MgLa$_2$ (space group No. 63) / PET-MAD-S 1.6 (machine-learned potential) (remark: doubtful: it relaxed to a cell whose proportions differ from the given one's by over 8%) / V/N: 33 Å^3/atom
Rb$_2$Li$_2$SSe (space group No. 99) / PET-OMat-S (machine-learned potential) / V/N: 26 Å^3/atom
A15 Ti$_3$Hg (space group No. 223) / DFT-HSE06 / V/N: 17 Å^3/atom [observed: volume = 17.44 Å³/atom (diffraction)]
Zr4TiNb3Ge4 (space group I-42m) / vdW-DF2 / V/N: 20 Å^3/atom
InGa2AlP4 (space group P-42m), +0.5% biaxial strain in the (001) plane / PET-OMAD-S+D3(BJ) (machine-learned potential) / V/N: 21 Å^3/atom
zinc blende ZnSe / DFT-PBEsol / V/N: 22 Å^3/atom [observed: volume = 22.76 Å³/atom (diffraction)]
MnFeSi$_4$ (space group No. 123) / DFT-HSE06 / V/N: 12 Å^3/atom
K$_2$NaBi (space group No. 216) / DFT (LDA) / V/N: 32 Å^3/atom